Measurements on bulk InN (P63mc) find a band gap of 0.7 eV (photoluminescence).
Q: What does DFT-PBE give for wurtzite InN(11-20) [P63mc, hexagonal] (film thickness 9.0 Å)?
A: The calculated smallest direct gap is 0.419 eV.

Q: What does PBE+D3(BJ) give for a neutral C interstitial in BiTe [P-3m1] (36-atom cell) (remark: doubtful)?
A: The net spin moment of the cell is 0.009 μB and the largest spin moment on one atom is 0.002 μB.

Q: What does LAK give for Pt5S5Se3Te2 [Cm, monoclinic]?
A: The density of states within about 0.4 eV of the Fermi level is 0.174 states/eV per atom.

Task: estimate the DFT-PBE result for Ni6Al5In4 [R3, rhombohedral].
Answer: formation energy -0.37 eV/atom

Q: What does PET-OMat-S (machine-learned potential) give for Li_Cu in NaCu2 [Fd-3m, cubic] (on 1 of 16 sublattice sites)?
A: The substitution energy is -0.04 eV.

Q: What does DFT-r2SCAN give for Co_Ir in Ti2Ru2IrRhAl2 [I4mm, tetragonal] (on 1 of 4 sublattice sites)?
A: The substitution energy is 1.41 eV.

Q: What does DFT (LDA) give for Ti2VMoN2(100) [Imm2, orthorhombic] (film thickness 8.0 Å)?
A: The density of states within about 0.2 eV of the Fermi level is 0.863 states/eV per atom.

Q: What does rVV10 give for InGaS2 [P63mc]?
A: The formation energy is -0.65 eV/atom.

Task: estimate the DFT-PBEsol result for the (111) surface of Rb2SbBr6 [Fm-3m] (12.3 Å film) (remark: doubtful: the k-mesh, or the interpolation on it, may be too coarse).
Answer: work function 5.43 eV

Q: What does DFT-PBE give for LiTiO2 [I41/amd, tetragonal]?
A: The volume is 8.8 Å³/atom.

Q: What does DFT-PBE give for a (001) thin film of TiSi2 (approx. thickness 9 Å, Zr instead of the outermost Ti)?
A: The work function is 3.44 eV.

Task: estimate the DFT-PBE result for AlIr(11-20) [R-3m, rhombohedral] (film thickness 7.0 Å).
Answer: calculated band gap 0.00 eV

Q: What does DFT-PBEsol give for NbAs(100) [I41md, tetragonal] (film thickness 3.4 Å)?
A: The mean distance to the nearest neighbour is 2.503 Å and the shortest distance between two atoms is 2.464 Å.

Task: estimate the AM05 result for ilmenite-type LiTaO3(11-20) (film thickness 5.3 Å).
Answer: ionization potential 6.95 eV

Q: What does PBE+D3(BJ) give for a 2D form of Hf2ZrSe3Te3 [Cm, monoclinic] (layer count 1)?
A: The formation energy is -0.96 eV/atom.

Task: estimate the DFT-PBEsol result for a (100) film of BaHCl (about 9 Å thick, with Ca for the outermost Ba).
Answer: electron affinity 2.15 eV

Q: What does DFT (LDA) give for a neutral Al vacancy in IrCoAl4 [P4/mmm] (24-atom cell)?
A: The density of states within about 0.4 eV of the Fermi level is 0.373 states/eV per atom.

Q: What does HSE06@PBE give for a sheet of Bi2Sb2STeSe4 [Pm] (2 layers)?
A: The calculated smallest direct gap is 0.713 eV.

Task: estimate the DFT-PBE result for Sn_Al (site 1 of 7) in Ti3W2Al11 [P4mm, tetragonal] (doped with 9.09% tin).
Answer: density of states within about 0.4 eV of the Fermi level 0.461 states/eV per atom

Task: estimate the DFT (LDA) result for a neutral Si interstitial in GeSi3 [P21/m] (32-atom cell, Ge-rich) (remark: doubtful: it includes the strain energy of another functional's geometry).
Answer: formation energy 2.87 eV

Task: estimate the DFT-PBEsol result for TaWCN [Pmm2].
Answer: lattice constant a 2.847 Å, lattice constant b 2.921 Å and lattice constant c 5.052 Å

Task: estimate the DFT-PBE result for HfTiN [Pmn21, orthorhombic].
Answer: formation energy -1.25 eV/atom

Q: What does PW91 give for Sc2O3(100) [C2/m, monoclinic] (film thickness 5.6 Å)?
A: The electron affinity is 2.57 eV.

Task: estimate the rev-vdW-DF2 result for Fe_Co (site 9 of 9) in Co9Cu5 [P3m1, trigonal] (doped with 11.1% iron).
Answer: density of states within about 0.4 eV of the Fermi level 0.885 states/eV per atom, spin polarisation near the Fermi level -49.05 %, net spin moment of the cell 14.56 μB and largest spin moment on one atom 2.190 μB